formula	symmetry	system	experiment	functional	remark	cell volume per atom [Å3/atom]
AlGa₇P₃As₅	Pm, no. 6	+1% biaxial strain in the (001) plane	-	DFT (PBEsol)	-	22
Mo₃TaS₅Se₃	Pm, no. 6	-0.75% uniaxial strain along [001]	-	optB88-vdW	-	20
Ta₂S₅	Cmmm, no. 65	at 3 GPa	-	DFT-LDA	-	22
ordered Zr₀.₅Ti₀.₅O₂	Cm, no. 8	+1% biaxial strain in the (001) plane	-	rigid-ion Morse (force field)	doubtful	14
diplatinum silicide (Pt₂Si)	P6₃/mmc, no. 194	at 8 GPa	Pt2Si (I4/mmm) at ambient pressure: volume 15.49 Å³/atom (diffraction)	DFT (PBEsol)	-	14
Ni₃Co₂Fe	C2/m, no. 12	at 5 GPa	-	EAM (force field)	-	11
Zr₂CaSrO₆	Fm3̄m, no. 225	-	-	MACE-MPA-0 (machine-learned potential)	-	15
Ti₃SrBa₂O₉	P4mm, no. 99	-1.2% biaxial strain in the (001) plane	-	rigid-ion Morse (force field)	doubtful	12
Al₃PAs₂	Imm2, no. 44	-	-	GFN1-xTB (tight binding)	-	22
Ga2Al2NP3	Pm	-	-	PET-OMAD-S (machine-learned potential)	-	18
ordered Si₀.₂₅Ge₀.₇₅O₂	Immm, no. 71	-1.5% biaxial strain in the (001) plane	-	PBE+D3(BJ)	-	9
Ti₃Hf₂SiCN₃	Imm2, no. 44	at 1.5 GPa	-	DFT (PBE)	-	13
chalcopyrite copper gallium diselenide	-	+2.4% biaxial strain in the (001) plane	unstrained CuGaSe2 (I-42d): volume 21.76 Å³/atom (293 K, diffraction)	DFT (PBEsol)	-	22
SnMnLi₂O₄	Imma, no. 74	-	-	PBE+U	-	11
ordered Sn₀.₂₅Si₀.₇₅O₂	P2/m, no. 10	-	-	DFT (PBEsol)	-	9
ordered Sn₀.₇₅Ge₀.₂₅O	Cm, no. 8	-	-	rev-vdW-DF2	-	17
HgMoTa₂	Fm3̄m, no. 225	at 8 GPa	-	DFT (PBE)	-	17
ZnPbS₂	R3m, no. 160	-	-	PET-OMat-S (machine-learned potential)	-	27
Sn₂CSe₆	C222, no. 21	at 1.5 GPa	-	PET-OMAD-S (machine-learned potential)	-	31
Nb3V3As2	R32	+1.6% uniaxial strain along [11-20]	-	SevenNet-l3i5 (machine-learned potential)	-	16
AlGa₂P₂As	P3m1, no. 156	at 4 GPa	-	GFN1-xTB (tight binding)	-	21
K2SnGeCl6	Pm	-	-	DFT (r2SCAN)	-	30
2H-zinc selenide	-	+2% biaxial strain in the (0001) plane	unstrained ZnSe (P63mc): volume 22.39 Å³/atom (diffraction)	DFT (PBEsol)	-	23
Zn₄S₂SeTe	P1, no. 1	P1 order with 54% unlike pairs	-	DFT (PBE)	-	23
fluorite-type scandium dihydride	-	+3% biaxial strain in the (001) plane	unstrained ScH2 (Fm-3m): volume 9.12 Å³/atom (diffraction)	DFT (r2SCAN)	-	9
GaInAsSb	R3m, no. 160	at 2 GPa	-	DFT (PBE)	-	29
RhRu	P2/m, no. 10	+2.25% biaxial strain in the (010) plane	-	DFT (PBE)	-	14
B2 YAu	Pm3̄m, no. 221	-	volume 22.54 Å³/atom (diffraction)	SCAN	-	23
MoW₃S₂Se₆	Pm, no. 6	+1.5% uniaxial strain along [010]	-	PBE+D3(BJ)	-	19
rock-salt potassium chloride	Fm3̄m, no. 225	-	volume 30.94 Å³/atom (diffraction)	DFT (PBE)	-	32
TiBi₂SrO₆	R32, no. 155	-	-	AM05	-	16
CsTlF3	Fm-3m	+1% biaxial strain in the (001) plane	-	DFT-LDA	-	21